At the EAM (force field) level, Fe₃Co₂Pt (space group #164) shows an elastic constant C44 of 69.03 GPa. At the SevenNet-0 (machine-learned potential) level, Sc₂LaAlO₆ (space group #146) shows an elastic constant C44 of 57.38 GPa, a Poisson's ratio (Hill average) of 0.322, a longitudinal speed of sound in a polycrystal of 7.093 km/s, a transverse speed of sound in a polycrystal of 3.633 km/s and an elastic Debye temperature of 525.1 K. According to PET-OMat-S (machine-learned potential), Y3In2Ga3 (space group P-6m2) has an elastic constant C44 of 28.94 GPa. When HfN (Fm-3m) is measured, the C44 is 150 GPa (295 K, neutron scattering), the Poisson's ratio is 0.25 (cubic) and the Debye temperature is 291 K (NaCl type, 298 K, diffraction, X-ray Debye-Waller factors). At the MS2 level, rock-salt HfN (space group Fm-3m) shows an elastic constant C44 of 122.3 GPa, a Poisson's ratio (Hill average) of 0.261, a longitudinal speed of sound in a polycrystal of 6.061 km/s, a transverse speed of sound in a polycrystal of 3.448 km/s and an elastic Debye temperature of 507.6 K. In experiments on TiO2 (P42/mnm), the Debye temperature is 781 K (from elastic constants, from Voigt-Reuss-Hill speeds of measured elastic constants). In experiments on TiO2 (phase not stated), the longitudinal speed of sound is 9.15 km/s (298 K). In experiments on TiO2 (rutile, P42/mnm), the Poisson's ratio is 0.28 and the transverse speed of sound is 5.138 km/s (single crystal, 298 K, Hill average from single-crystal constants, ultrasonic pulse). According to SevenNet-0 (machine-learned potential), anatase (titanium(IV) oxide) has an elastic constant C44 of 41.44 GPa, a Poisson's ratio (Hill average) of 0.373, a longitudinal speed of sound in a polycrystal of 8.028 km/s, a transverse speed of sound in a polycrystal of 3.607 km/s and an elastic Debye temperature of 533.0 K. According to SevenNet-l3i5 (machine-learned potential), Y₆PbSn (space group #123) has an elastic constant C44 of 25.46 GPa. Measurements on TiNi2Al (Fm-3m) find a Debye temperature of 411 K (calorimetric, low-temperature specific heat). According to RPBE, TiNi2Al (space group Fm-3m) has an elastic constant C44 of 87.76 GPa, a Poisson's ratio (Hill average) of 0.319, a longitudinal speed of sound in a polycrystal of 6.229 km/s, a transverse speed of sound in a polycrystal of 3.213 km/s and an elastic Debye temperature of 453.4 K. According to MACE-MPA-0 (machine-learned potential), AuInSe₂ (space group #156) has an elastic constant C44 of 0.66 GPa and a Poisson's ratio (Hill average) of 0.428. At the DFT (PBE) level, ordered Sn₀.₅Ge₀.₂₅Si₀.₂₅ (space group #156) (remark: doubtful) shows an elastic constant C44 of 25.41 GPa, a Poisson's ratio (Hill average) of 0.238, a Vickers hardness (empirical estimate) of 4.773 GPa, a longitudinal speed of sound in a polycrystal of 4.345 km/s, a transverse speed of sound in a polycrystal of 2.547 km/s and an elastic Debye temperature of 274.2 K. When InN (P63mc) is measured, the nanoindentation hardness is 8.8 GPa (295 K, nanoindentation on the basal faces) and the Debye temperature is 660 K (298 K). When InN (P63mc) is measured, the C44 is 55 GPa (film, grazing-incidence inelastic x-ray scattering). At the DFT (PBEsol) level, wurtzite indium mononitride (space group #186) (remark: doubtful) shows an elastic constant C44 of 46.04 GPa, a Poisson's ratio (Hill average) of 0.330, a Vickers hardness (empirical estimate) of 7.809 GPa, a longitudinal speed of sound in a polycrystal of 5.437 km/s, a transverse speed of sound in a polycrystal of 2.737 km/s and an elastic Debye temperature of 366.6 K. At the PET-OMat-S (machine-learned potential) level, TiMoGe (space group P-62m) shows an elastic constant C44 of 73.79 GPa, a Poisson's ratio (Hill average) of 0.333, a longitudinal speed of sound in a polycrystal of 5.799 km/s, a transverse speed of sound in a polycrystal of 2.900 km/s and an elastic Debye temperature of 385.2 K. At the SevenNet-0 (machine-learned potential) level, MoSn₃S₇Te (space group #160) shows an elastic constant C44 of 13.61 GPa, a Poisson's ratio (Hill average) of 0.302, a longitudinal speed of sound in a polycrystal of 3.256 km/s, a transverse speed of sound in a polycrystal of 1.734 km/s and an elastic Debye temperature of 197.6 K. According to DFT (PBEsol), Ac₂ZnPb (space group #225) has an elastic constant C44 of 22.60 GPa, a Poisson's ratio (Hill average) of 0.349, a longitudinal speed of sound in a polycrystal of 2.664 km/s, a transverse speed of sound in a polycrystal of 1.282 km/s and an elastic Debye temperature of 135.6 K. Experimentally, Ge (Fd-3m) has a Poisson's ratio of 0.28, a longitudinal speed of sound of 5.41 km/s and a transverse speed of sound of 3.1 km/s (293 K). Experimentally, Ge (diamond cubic, Fd-3m) has a Debye temperature of 378 K (calorimetric, from low-temperature heat capacity). Experimentally, Ge (diamond, Fd-3m) has a Knoop hardness of 780 kgf/mm², or 7.65 GPa (300 K). According to r2SCAN meta-GGA, hexagonal-diamond germanium (space group #194) has an elastic constant C44 of 44.05 GPa, a Poisson's ratio (Hill average) of 0.195, a Vickers hardness (empirical estimate) of 8.166 GPa, a longitudinal speed of sound in a polycrystal of 5.197 km/s, a transverse speed of sound in a polycrystal of 3.198 km/s and an elastic Debye temperature of 370.5 K. At the PET-OMat-S+D3(BJ) (machine-learned potential) level, BiAgSeTe (space group #160) shows an elastic constant C44 of 25.23 GPa. At the GFN1-xTB (tight binding) level, ordered In₀.₆₂₅Ga₀.₃₇₅N (space group #81) shows an elastic constant C44 of 46.80 GPa.